Calculated properties

When Nb1 P1 (I4_1md) (-0.75% (100) biaxial strain) is calculated with PET-MAD-S 1.6 (machine-learned potential), the energy difference ΔE with respect to the unstrained lattice is 1.588 meV atom⁻¹ and the average of the two in-plane principal stresses (tension taken as positive) is -2.157 GPa. We ran DFT-PBE on Fe1 Ge2 La1 Mn1 (I-4m2) and found that its maximum local spin moment is 2.858 Bohr magnetons. When cubic BSb is calculated with DFT-PBEsol, the CBM effective mass is 0.31 m_e. We ran SevenNet-0 (machine-learned potential) on RuTa3O8 (R-3) and found that its formation enthalpy is -2.2 eV atom⁻¹. When Ge1 Hf1 O6 Si1 (P2) is calculated with DFT-PBEsol, the CBM effective mass is 0.64 m_e. When Cu (Fm-3m) is calculated with DFT-PBEsol, the ρ is 9.371 g cm⁻³, the mean NN distance is 2.516 Å, the length of lattice vector a is 3.558 Å and the mean distance d_avg of the 12 nearest atoms from the Cu site is 2.516 Å. Experiment gives it a density of 8.93 g/cm³ (wire) and a = 3.61 Å (cubic). We ran SevenNet-l3i5 (machine-learned potential) on CoH3 (R-3c) and found that its formation enthalpy is 0.3 eV atom⁻¹. We ran PBEsol+D3(BJ) on Al1 Ba1 H1 Si1 (P3m1) (+3% (10-10) biaxial strain) and found that its lowest zone-center optical phonon frequency (negative if imaginary) is 143.4 cm⁻¹. We ran DFT-PBEsol on Fe1 Ni2 O4 (Fd-3m) (remark: doubtful) and found that its cell volume per atom is 9 Å³/atom. We ran PBE+D3(BJ) on S2 Se2 Sn1 W1 (P-6m2) and found that its ρ is 6.999 g cm⁻³, its mean NN distance is 2.609 Å, its length of lattice vector a is 3.307 Å, its unit-cell parameter c is 13.14 Å and its mean distance d_avg of the 6 nearest atoms from the Sn site is 2.775 Å. When Ta2CN (P-6m2) (-1.2% uniaxial strain along [0001]) is calculated with SCAN, the calculated energy gap is 0.0 eV. When As3 Ga1 In3 P1 (Pmm2) (-1.5% uniaxial strain parallel to [100]) is calculated with PET-OMat-S (machine-learned potential), the energy difference ΔE with respect to the unstrained lattice is 1.467 meV atom⁻¹ and the uniaxial normal stress (compression negative) is -1.164 GPa. We ran PET-OMAD-S (machine-learned potential) on C1 N4 Ti5 (R-3m) (+1% (0001) biaxial strain) and found that its energy difference ΔE with respect to the unstrained lattice is 2.967 meV atom⁻¹ and its average of the two in-plane principal stresses (tension taken as positive) is 4.970 GPa. When wurtzite AlSb (P6_3mc) (Cmc2₁ starting structure) is calculated with DFT-r2SCAN, the cell volume per atom is 30 Å³/atom. As measured, AlSb (F-43m) has a volume of 28.86 Å³/atom (diffraction). When C5 Ta3 W2 (Immm) is calculated with DFT-PBE, the cell volume per atom is 11 Å³/atom. When NbSi4C5 (I-4m2) is calculated with revTPSS, the DOS within ~0.2 eV of EF is 0.258 states/eV per atom. When InGa3As4 (Cm) is calculated with DFT-PBEsol, the bulk modulus B0 is 62 GPa. When O3 Sn1 Zn1 (Cm) is calculated with DFT-PBE, the formation enthalpy is -1.3 eV atom⁻¹. We ran DFT-PBEsol on cubic spinel ZnIn2O4 and found that its lowest zone-center optical phonon frequency (negative if imaginary) is 75.94 cm⁻¹ and its birefringence n∥ − n⊥ relative to the optic axis is 0.000. We ran WC on C1 N1 Ti1 V1 (P4/mmm) and found that its cell volume per atom is 9 Å³/atom. We ran LAK on CaY2CrO6 (R-3) (at 4 GPa) and found that its magnetization M is 0.2 μ_B/atom. When Ge1 Li1 Pt2 (Fm-3m) is calculated with DFT (LDA), the cell volume per atom is 13 Å³/atom. We ran DFT-PBE on Ge1 Ni1 Pt1 Si1 (Pm) (-2.4% (001) biaxial strain) and found that its cell volume per atom is 14 Å³/atom. When Hf1 N6 Ti2 Zr3 (Cm) (-0.5% (001) biaxial strain) is calculated with PET-OMat-S (machine-learned potential), the cell volume per atom is 11 Å³/atom.